{"compound": "TlAlSe2", "space_group": "I4/mcm", "method": "DFT-r2SCAN", "ΔH_f [eV atom⁻¹]": -0.89}
{"compound": "La2MgTiO6", "space_group": "Pmma", "method": "DFT-r2SCAN", "V/N [Å^3/atom]": 12.2, "expt.": "La2MgTiO6 (P21/c): volume = 12.10 Å³/atom (diffraction)"}